Ce$_{2}$MoSi$_{2}$Tc (#115) was studied in DFT-PBE, where its mean atomic volume equals 21 Å³/atom. Within DFT-r2SCAN, Li$_{2}$O$_{2}$Pd (#71) is found to have a mean atomic volume of 10 Å³/atom. Experiment gives it a volume of 10.41 Å³/atom (diffraction). Within DFT-HSE06, Br$_{4}$Cl$_{2}$Li$_{2}$Zr (#9) is found to have a calculated smallest direct gap of 4.07 eV. Within r2SCAN+U, NaMo2F6 (Cmme) is found to have a mean atomic volume of 17 Å³/atom. Cd$_{2}$LiNd (#225) was studied in DFT-r2SCAN (remark: 4f moments left out), where its magnetization M equals 0.0 μB per atom. AuMn$_{2}$Na$_{3}$O$_{6}$ (#12) was studied in r2SCAN+U+rVV10, where its formation energy equals -1.7 eV/atom. Within DFT-r2SCAN, BiLaO$_{5}$Re (#12) (spin polarisation off) is found to have a mean atomic volume of 15 Å³/atom. Within DFT-r2SCAN, GdPd$_{2}$Si$_{2}$ (#139) is found to have a formation energy of -1.0 eV/atom. Li3Ho2Bi3 (R-3m) was studied in DFT-PBE, where its mean atomic volume equals 25 Å³/atom. NNaNi (#131) was studied in r2SCAN+rVV10, where its ρ equals 3.78 g/cm^3, its energy above the convex hull of competing phases equals 142 meV per atom, its cohesive energy per atom equals 3.63 eV/atom and its DOS at the Fermi level equals 0.38 per eV per atom. Within r2SCAN+U, Li$_{2}$MnO$_{6}$ (#148) is found to have a ρ of 3.14 g/cm^3 and an energy above the convex hull of competing phases of 278 meV per atom. ordered Mg$_{1.5}$Zn$_{1.5}$N$_{2}$ (#26) was studied in DFT-HSE06, where its calculated electronic band gap equals 1.3 eV. Within DFT-HSE06, Bi$_{2}$CuKS$_{4}$ (#36) is found to have a calculated electronic band gap of 1.4 eV. Within DFT-r2SCAN, Ge4P3H7 (R3) is found to have a mean atomic volume of 18 Å³/atom. NO$_{2}$OsSr (#10) was studied in DFT-r2SCAN, where its ρ equals 8.79 g/cm^3, its energy above the convex hull of competing phases equals 122 meV per atom, its cohesive energy per atom equals 5.59 eV/atom and its DOS at the Fermi level equals 0.20 per eV per atom. Within DFT-PBE, AsCsSbZn (#129) is found to have a mean atomic volume of 32 Å³/atom.